Simulation summary

| Compound | Symmetry | Case | Method | Remark | Result | experiment |
|---|---|---|---|---|---|---|
| trigonal TaWMo<sub>2</sub>Se<sub>8</sub> | P3m1 | +1% equibiaxial strain in (0001) | GFN1-xTB (tight binding) | - | atomic volume 19.7 Å³/atom | - |
| tetragonal argentic fluoride (AgF<sub>2</sub>) | P4<sub>2</sub>/mnm | - | LDA | - | atomic volume 13.9 Å³/atom | AgF2 (Pbca): volume 13.59 Å³/atom (diffraction) |
| hexagonal ordered VS<sub>1.5</sub>Se<sub>0.5</sub> | P-6m2 | - | r²SCAN+rVV10 | - | calculated band-gap energy 0.00 eV | - |
| MnFeCo3Ni3 | P-4m2 | - | PBEsol | - | net magnetic moment μ 1.38 μB per atom | - |
| γ-VH2 | Fm-3m | - | r2SCAN | - | density of states within about 0.2 eV of the Fermi energy 0.460 states/eV per atom; mean Fermi velocity ⟨v<sub>F</sub>⟩ 3.569 10⁵ m/s | - |
| rhombohedral ordered In<sub>1.5</sub>Ga<sub>0.5</sub>O<sub>3</sub> | R3 | - | r²SCAN+D3(BJ) | - | calculated band-gap energy 1.79 eV | - |
| cubic lead(II) titanate (PbTiO<sub>3</sub>) | Pm-3m | at the lattice parameters of BaTiO<sub>3</sub> | PET-MAD-S 1.6 (machine-learned potential) | - | bulk modulus B 154 GPa | unstrained PbTiO3 (tetragonal perovskite, P4mm): bulk modulus 82.4 GPa (powder, 298 K, Birch-Murnaghan fit, K0' fixed at 4, diamond-anvil X-ray diffraction) |
| monoclinic Ag<sub>2</sub>GaAlO<sub>4</sub> | C2/m | at the lattice parameters of Na<sub>2</sub>GaAlO<sub>4</sub> | RPBE | doubtful | hole effective mass (harmonic mean over directions) 1.029 m_0 | - |
| trigonal AuCuIn<sub>2</sub>Sn<sub>4</sub> | P-3m1 | -1.6% equibiaxial strain in (10-10) | r2SCAN | - | unit-cell parameter c 11.53 angstrom; density ρ 8.127 g/cm^3; average nearest-neighbor distance 2.783 angstrom; minimum distance from Au to its nearest neighbors 2.824 angstrom; maximum first-shell bond length around gold 2.981 angstrom; lattice strain perpendicular to the (10-10) planes 1.798 % | - |
| tetragonal ZrCu | P4/nmm | - | r2SCAN | - | density of states within about 0.2 eV of the Fermi energy 0.568 states/eV per atom; mean Fermi velocity ⟨v<sub>F</sub>⟩ 5.033 10⁵ m/s | - |
| monoclinic ordered PtGe<sub>0.5</sub>Si<sub>0.5</sub> | P2<sub>1</sub> | - | LDA | - | calculated band-gap energy 0.00 eV | - |
| orthorhombic V<sub>2</sub>GeO<sub>4</sub>F<sub>2</sub> | Pnma | -1% equibiaxial strain in (100) | PET-OMat-S (machine-learned potential) | - | strain energy per atom 1.127 meV atom⁻¹; ⟨σ<sub>∥</sub>⟩ (tension positive) -1.462 GPa | - |
| monoclinic InGa<sub>2</sub>Al<sub>3</sub>P<sub>6</sub> | Pm | - | PBE | - | calculated band-gap energy 1.56 eV | - |
| InSbSe2Te | R3m | - | PBE+D3(BJ) | doubtful | static dielectric constant κ 61.8 | - |
| tetragonal NaAgCl<sub>2</sub> | P4/mmm | - | PBEsol | - | bulk modulus B 41 GPa | - |
| hexagonal LiY<sub>3</sub>S<sub>3</sub>TeSe | P-6 | - | PBEsol | - | atomic volume 35.5 Å³/atom | - |
| marcasite-type RuAs2 | Pnnm | - | PBEsol | without LO-TO splitting | highest phonon wavenumber at q = 0 (without LO–TO splitting) 306 1/cm | - |
| trigonal ordered Ge<sub>0.625</sub>Si<sub>0.375</sub> | P3m1 | - | HSE06 | - | calculated band-gap energy 0.89 eV | - |
| cubic PdCo<sub>3</sub> | Pm-3m | - | PBEsol | - | net magnetic moment μ 1.38 μB per atom | - |
| orthorhombic TaMo<sub>3</sub>S<sub>8</sub> | Imm2 | +3% equibiaxial strain in (010) | GFN1-xTB (tight binding) | doubtful: it relaxed to a cell whose proportions differ from the given one's by over 8% | density of states within about 0.4 eV of the Fermi energy 0.370 states/eV per atom; strain energy per atom 18.34 meV atom⁻¹; ⟨σ<sub>∥</sub>⟩ (tension positive) 5.159 GPa | - |
| trigonal Hf<sub>3</sub>Mo<sub>3</sub>CN<sub>5</sub> | P3m1 | - | AM05 | doubtful: it includes the strain energy of another functional's geometry | E<sub>form</sub> -1.10 eV per atom | - |
| orthorhombic In<sub>2</sub>Ga<sub>2</sub>N<sub>3</sub>As | Pmm2 | - | GFN1-xTB (tight binding) | without LO-TO splitting | highest phonon wavenumber at q = 0 (without LO–TO splitting) 437 1/cm | - |
| trigonal titanium(IV) oxide (TiO<sub>2</sub>) | P3<sub>2</sub>21 | -0.8% equibiaxial strain in (0001) | PBE+D2 | - | atomic volume 18.6 Å³/atom | unstrained TiO2 (P42/mnm): volume 10.41 Å³/atom (diffraction) |
| rhombohedral ordered AlP<sub>0.5</sub>Sb<sub>0.5</sub> | R3m | +1% equibiaxial strain in (0001) | PET-OMat-S (machine-learned potential) | - | atomic volume 25.7 Å³/atom | - |